{"compound": "RuCoNiSi6", "space_group": "Imm2, #44", "system": "under an applied pressure of 3 GPa", "method": "DFT-r2SCAN", "a-axis length [angstrom]": 3.757, "length of lattice vector b [angstrom]": 5.535, "cell length c [angstrom]": 11.41, "crystal density [g cm⁻³]": 5.419, "average nearest-neighbor distance [angstrom]": 2.307, "shortest Si–X distance (X in the first shell) [angstrom]": 2.289}
{"compound": "GeC", "space_group": "P3m1, #156", "system": "biaxial ε_∥ = -3%, (0001) plane", "method": "r²SCAN+rVV10", "a-axis length [angstrom]": 2.794, "cell length c [angstrom]": 10.64, "crystal density [g cm⁻³]": 5.863, "average nearest-neighbor distance [angstrom]": 1.852, "shortest C–X distance (X in the first shell) [angstrom]": 1.677, "largest C–ligand distance in the first coordination shell [angstrom]": 1.981}
{"compound": "Sn2ZrS3Te3", "space_group": "P3m1, #156", "method": "r²SCAN+rVV10", "a-axis length [angstrom]": 3.863, "cell length c [angstrom]": 19.15, "crystal density [g cm⁻³]": 5.418, "average nearest-neighbor distance [angstrom]": 2.738, "shortest Sn–X distance (X in the first shell) [angstrom]": 2.631, "largest Sn–ligand distance in the first coordination shell [angstrom]": 2.899}
{"compound": "Bi3InS6", "space_group": "Cmc2_1, #36", "method": "DFT-r2SCAN", "a-axis length [angstrom]": 11.12, "length of lattice vector b [angstrom]": 13.77, "cell length c [angstrom]": 6.686, "crystal density [g cm⁻³]": 6.063, "average nearest-neighbor distance [angstrom]": 2.600}
{"compound": "ordered CdSe0.5Te0.5", "space_group": "P3m1, #156", "method": "DFT-HSE06", "a-axis length [angstrom]": 4.492, "cell length c [angstrom]": 29.38, "crystal density [g cm⁻³]": 5.580, "average nearest-neighbor distance [angstrom]": 2.715, "shortest Se–X distance (X in the first shell) [angstrom]": 2.663, "largest Se–ligand distance in the first coordination shell [angstrom]": 2.710}
{"compound": "Ge3SiC2", "space_group": "Cm", "system": "at 7.5 GPa", "method": "DFT-r2SCAN", "a-axis length [angstrom]": 11.26, "length of lattice vector b [angstrom]": 3.369, "cell length c [angstrom]": 4.900, "crystal density [g cm⁻³]": 5.335, "average nearest-neighbor distance [angstrom]": 1.836, "shortest Si–X distance (X in the first shell) [angstrom]": 1.888}
{"compound": "PtInSi", "space_group": "P4/nmm, #129", "system": "+0.75% strain applied along the [110] axis", "method": "DFT-r2SCAN", "a-axis length [angstrom]": 4.280, "cell length c [angstrom]": 6.125, "crystal density [g cm⁻³]": 10.00, "average nearest-neighbor distance [angstrom]": 2.582, "shortest Si–X distance (X in the first shell) [angstrom]": 2.455, "largest Si–ligand distance in the first coordination shell [angstrom]": 2.455}
{"compound": "TaMn2In", "space_group": "P4/mmm", "system": "spins alternating (001) planes", "method": "DFT-PBEsol", "a-axis length [angstrom]": 3.096, "cell length c [angstrom]": 6.053, "crystal density [g cm⁻³]": 11.61, "average nearest-neighbor distance [angstrom]": 2.625}
{"compound": "LaMn2Si2N", "space_group": "Cmmm", "system": "-1% uniaxial strain along [100]", "method": "DFT-PBEsol", "a-axis length [angstrom]": 5.527, "length of lattice vector b [angstrom]": 5.601, "cell length c [angstrom]": 5.337, "crystal density [g cm⁻³]": 6.412, "average nearest-neighbor distance [angstrom]": 2.238, "shortest N–X distance (X in the first shell) [angstrom]": 1.967}
{"compound": "MgNb2S4", "space_group": "Imm2, #44", "system": "under an applied pressure of 4 GPa", "method": "DFT-r2SCAN", "a-axis length [angstrom]": 3.325, "length of lattice vector b [angstrom]": 13.14, "cell length c [angstrom]": 5.698, "crystal density [g cm⁻³]": 4.514, "average nearest-neighbor distance [angstrom]": 2.471, "mean distance between the niobium site and the 6 closest atoms [angstrom]": 2.478}
{"compound": "ScBiSe3", "space_group": "P21/m", "method": "DFT-PBEsol", "a-axis length [angstrom]": 6.642, "length of lattice vector b [angstrom]": 3.951, "cell length c [angstrom]": 10.53, "crystal density [g cm⁻³]": 6.015, "average nearest-neighbor distance [angstrom]": 2.715, "∠(a, c) of the conventional cell [deg]": 101.2}
{"compound": "Cu2ZnSnS4", "space_group": "Ama2", "system": "+1.6% uniaxial strain along [100]", "method": "DFT-r2SCAN", "a-axis length [angstrom]": 7.790, "length of lattice vector b [angstrom]": 7.714, "cell length c [angstrom]": 10.69, "crystal density [g cm⁻³]": 4.545, "average nearest-neighbor distance [angstrom]": 2.305, "shortest S–X distance (X in the first shell) [angstrom]": 2.238, "expt.": "unstrained Cu2ZnSnS4 (kesterite, I-4): density 4.564 g/cm³ (300 K, X-ray)"}
{"compound": "La2Nb2SiO9", "space_group": "C2/m, #12", "method": "DFT-PBEsol", "a-axis length [angstrom]": 16.99, "length of lattice vector b [angstrom]": 5.726, "cell length c [angstrom]": 7.916, "crystal density [g cm⁻³]": 5.900, "average nearest-neighbor distance [angstrom]": 1.893, "∠(a, c) of the conventional cell [deg]": 111.6}
{"compound": "delafossite InAgO2", "space_group": "R-3m", "method": "DFT-HSE06", "a-axis length [angstrom]": 3.300, "cell length c [angstrom]": 18.91, "crystal density [g cm⁻³]": 7.115, "average nearest-neighbor distance [angstrom]": 2.108, "shortest Ag–X distance (X in the first shell) [angstrom]": 2.083, "largest Ag–ligand distance in the first coordination shell [angstrom]": 2.083, "expt.": "a = 3.277, c = 18.887 Å (3-layer polytype, powder XRD)"}
{"compound": "GeSiO4", "space_group": "I41md", "system": "+1.5% biaxial strain in the (001) plane", "method": "DFT-r2SCAN", "a-axis length [angstrom]": 6.172, "cell length c [angstrom]": 5.501, "crystal density [g cm⁻³]": 5.221, "average nearest-neighbor distance [angstrom]": 1.780, "shortest Si–X distance (X in the first shell) [angstrom]": 1.758, "largest Si–ligand distance in the first coordination shell [angstrom]": 1.897}
{"compound": "NiPdSe2", "space_group": "Pnnm, #58", "method": "DFT-PBEsol", "a-axis length [angstrom]": 5.395, "length of lattice vector b [angstrom]": 6.824, "cell length c [angstrom]": 3.587, "crystal density [g cm⁻³]": 8.126, "average nearest-neighbor distance [angstrom]": 2.446}